DFT results

DFT-PBEsol run on trigonal La5LuO9 (space group P3m1, no. 156) finished: electron effective mass = 1.10 m0
r2SCAN+D3(BJ) run on rock-salt RbBr (space group Fm-3m) finished: electron effective mass = 0.38 m0
DFT-PBE run on orthorhombic K2SnBr3I3 (space group Fmm2, no. 42) finished: electron effective mass = 0.27 m0
DFT-PBE run on willemite-II Si3N4, (111) biaxial strain, ε = -1% (remark: doubtful) finished: electron effective mass = 0.73 m0; vs measured: Si3N4 (amorphous): electron mass 0.5 m_e (film, approximate value)
DFT-PBE run on LuGaO3 (space group P63/mmc) finished: electron effective mass = 0.31 m0
DFT-PBEsol run on rhombohedral Zn2SnGeO6 (space group R3, no. 146) finished: electron effective mass = 0.18 m0
DFT-PBEsol run on BaHfO2S (space group P4/mmm) finished: electron effective mass = 0.38 m0
DFT-PBE run on perovskite YCrO3, biaxially strained by +2% in the (100) plane, cell otherwise fixed (remark: not the ground state; doubtful) finished: electron effective mass = 2.21 m0
DFT (LDA) run on orthorhombic ZnSiN2 (space group Pna2_1, no. 33) finished: electron effective mass = 0.36 m0
r2SCAN+rVV10 run on W2S3Te (space group Pmc21), -2.4% uniaxial strain along [100] (remark: doubtful) finished: electron effective mass = 0.47 m0
DFT (LDA) run on rhombohedral SrAl2HfO6 (space group R32, no. 155) finished: electron effective mass = 0.73 m0
DFT-PBEsol run on tetragonal YHF2 (space group P4/mmm, no. 123) finished: electron effective mass = 1.81 m0
DFT-PBEsol run on orthorhombic VTaO4 (space group Cmc2_1, no. 36) finished: electron effective mass = 1.41 m0
rev-vdW-DF2 run on orthorhombic WMo3Te8 (space group Pmm2, no. 25) (remark: doubtful) finished: electron effective mass = 0.49 m0
DFT-r2SCAN run on double perovskite Cs2AgSbBr6 finished: electron effective mass = 0.28 m0
DFT (LDA) run on trigonal MoSeS (space group P-3m1, no. 164), (0001) biaxial strain, ε = -0.8% finished: electron effective mass = 0.62 m0
DFT-PBEsol run on monoclinic Mg2MnSe3 (space group C2/m, no. 12), biaxially strained by +2% in the (100) plane, cell otherwise fixed (remark: doubtful) finished: electron effective mass = 0.31 m0
DFT-r2SCAN run on Lu2Ge2O5 (space group P-3m1) finished: electron effective mass = 0.40 m0
PBE+D3 run on monoclinic SiGe2N4 (space group P2_1/m, no. 11), [001], [010] shear strain component = +6.75% finished: electron effective mass = 0.35 m0
DFT-r2SCAN run on cubic SrTiO3 (space group Pm-3m, no. 221), [110] axis strained uniaxially by +1.2% finished: electron effective mass = 0.61 m0; vs measured: SrTiO3 (Pm-3m): electron mass 1.5 mₑ (a cyclotron mass, at a low temperature, by quantum oscillations, on electron-doped single crystals)
rVV10 run on tetragonal HfZr3O8 (space group I-42m, no. 121) finished: electron effective mass = 0.82 m0
DFT-PBE run on monoclinic RbAu3S2 (space group C2/m, no. 12) finished: electron effective mass = 0.37 m0
PBEsol+D3(BJ) run on monoclinic Mg2InAl3O8 (space group Cm, no. 8) finished: electron effective mass = 0.34 m0
DFT-PBEsol run on trigonal Pb6SeTe5 (space group P-3m1, no. 164), uniaxial ε_[11-20] = +2%, ε_⊥ = 0 (remark: doubtful) finished: electron effective mass = 0.12 m0